{"formula": "orthorhombic SnO", "sg": "Pmn2_1, no. 31", "xc": "r²SCAN+rVV10", "cell volume per atom [Å3/atom]": 18.9, "experiment": "SnO (P4/nmm): volume 17.48 Å³/atom (diffraction)"}
{"formula": "LaBr2I", "sg": "P21/m", "xc": "HSE06", "cell volume per atom [Å3/atom]": 34.2}
{"formula": "hexagonal GdGa2", "sg": "P6/mmm, no. 191", "xc": "PET-OMat-S (machine-learned potential)", "cell volume per atom [Å3/atom]": 21.6, "experiment": "volume 21.30 Å³/atom (diffraction)"}
{"formula": "V2Ru4ZnSi", "sg": "P4/nmm", "case": "2 + 2 superlattice", "xc": "PBEsol", "cell volume per atom [Å3/atom]": 12.9}
{"formula": "tetragonal Ca6SiGeO2", "sg": "P4/mmm, no. 123", "case": "2 + 2 superlattice", "xc": "AM05", "cell volume per atom [Å3/atom]": 20.5}
{"formula": "tetragonal FeRuSi4", "sg": "P4/mmm, no. 123", "case": "1 + 1 superlattice", "xc": "rMS-RPBEl", "cell volume per atom [Å3/atom]": 13.3}
{"formula": "tetragonal ordered Ta0.5Nb0.5Mo3", "sg": "P4/mmm, no. 123", "case": "1 + 1 superlattice", "xc": "optB86b-vdW", "cell volume per atom [Å3/atom]": 16.1}
{"formula": "orthorhombic MgZnSi", "sg": "Pmmn, no. 59", "case": "2 + 2 superlattice", "xc": "PET-OMat-S (machine-learned potential)", "cell volume per atom [Å3/atom]": 19.3}
{"formula": "hexagonal TaTe2", "sg": "P-6m2, no. 187", "xc": "rVV10", "cell volume per atom [Å3/atom]": 28.0, "experiment": "TaTe2 (C2/m): volume 26.32 Å³/atom (diffraction)"}
{"formula": "hexagonal SrAuBi", "sg": "P6_3mc, no. 186", "xc": "r2SCAN", "cell volume per atom [Å3/atom]": 30.0, "experiment": "SrAuBi (P63/mmc): volume 28.80 Å³/atom (diffraction)"}
{"formula": "tetragonal Zr4NiCo", "sg": "I422, no. 97", "xc": "EAM (force field)", "cell volume per atom [Å3/atom]": 18.0}
{"formula": "Li2MnBr2Cl2", "sg": "Pmm2", "case": "2 + 2 superlattice", "xc": "r2SCAN", "cell volume per atom [Å3/atom]": 21.8}